TiMnIrGe (F-43m) by HISS => calculated smallest valence-to-conduction band gap at the same k-point 2.718 eV
Rb2CuTaSe4 (Fddd), (010) surface, 10.4 Å film by HISS => calculated smallest valence-to-conduction band gap at the same k-point 2.598 eV
BaCa3Ge2 (Pmc21), (110) surface, 8.6 Å film by HISS+SOC => calculated smallest valence-to-conduction band gap at the same k-point 0.511 eV
In2HfO5 (Cmcm) by DFT (PBEsol) => calculated smallest valence-to-conduction band gap at the same k-point 2.548 eV
Hf4Se5Te3 (Pm, #6), nanosheet, 2 layers thick by N12-SX => calculated smallest valence-to-conduction band gap at the same k-point 0.571 eV
MoTe2 (P-6m2, #187), nanosheet, 4 layers thick by HSE06 hybrid DFT => calculated smallest valence-to-conduction band gap at the same k-point 1.466 eV, hole eff. mass (directional harmonic avg.) 0.556 m_0 [measured: bulk MoTe2 (P63/mmc): smallest direct gap = 1.03 eV (room-temperature photoluminescence)]
Bi2CaO4(010) surface (Fdd2, #43), 11.9 Å thick by HSE06 hybrid DFT => calculated smallest valence-to-conduction band gap at the same k-point 3.405 eV
Ta2BaO6(11-20) surface (P-31m, #162), 8.0 Å thick by HSE06 hybrid DFT => calculated smallest valence-to-conduction band gap at the same k-point 5.519 eV [measured: bulk Ta2BaO6 (tetragonal, P4/mbm): band gap = 3.8 eV]
Ba4SbTe2Br (I4/mmm, #139) by DFT-LDA => calculated smallest valence-to-conduction band gap at the same k-point 0.599 eV
HgSbTeI (Cm, #8) by DFT-LDA => calculated smallest valence-to-conduction band gap at the same k-point 1.124 eV
GaAl4N5 (I-4) by HSEsol => calculated smallest valence-to-conduction band gap at the same k-point 4.872 eV
TaGaO4(010) surface (Pbcn, #60), 5.8 Å thick by r²SCAN+D3(BJ) => calculated smallest valence-to-conduction band gap at the same k-point 4.346 eV
TiMgO3(001) surface (P-1, #2), 10.1 Å thick by HSE06 hybrid DFT => calculated smallest valence-to-conduction band gap at the same k-point 5.279 eV [measured: bulk TiMgO3 (R-3): band gap = 3.7 eV (298 K)]
AuMgP(11-20) surface (P3m1, #156), 4.1 Å thick by HISS+SOC => calculated smallest valence-to-conduction band gap at the same k-point 1.798 eV
LiSrBi (Pnma), (100) surface, 4.0 Å film by HSE06 hybrid DFT (remark: doubtful: the cells may differ in a second way, such as a distortion that only some of them made, so their differences needn't come from the stated change) => calculated smallest valence-to-conduction band gap at the same k-point 1.274 eV
Tl2SeI4(101) surface (I4/mmm, #139), 17.6 Å thick by HSE06 hybrid DFT => calculated smallest valence-to-conduction band gap at the same k-point 2.194 eV
HfPt3Se8 (C2/m), sheet, 1 layer by HSE12s+SOC => calculated smallest valence-to-conduction band gap at the same k-point 1.440 eV
La2AsSb(110) surface (P4/mmm, #123), 12.6 Å thick by HISS+SOC (remark: doubtful: the gap is so narrow that the bands may be crossed or inverted) => calculated smallest valence-to-conduction band gap at the same k-point 0.035 eV
Ge4S2SeTe(11-20) surface (R3m, #160), 3.9 Å thick by HSEsol => calculated smallest valence-to-conduction band gap at the same k-point 1.616 eV
Ga3As2Sb(110) surface (Cmc21, #36), 4.0 Å thick by HISS+SOC => calculated smallest valence-to-conduction band gap at the same k-point 2.619 eV
NbSe2Cl2 (P-1) by HSE06+D3 => calculated smallest valence-to-conduction band gap at the same k-point 2.033 eV, hole eff. mass (directional harmonic avg.) 2.624 m_0
AlGa3PAs3 (P3m1, #156) by DFT-LDA => calculated smallest valence-to-conduction band gap at the same k-point 0.718 eV
CdK2O2 (Pbcn, #60) by HISS => calculated smallest valence-to-conduction band gap at the same k-point 3.450 eV
CuNbSe2 (P63mc, #186) by HSE06 hybrid DFT (remark: doubtful) => calculated smallest valence-to-conduction band gap at the same k-point 1.554 eV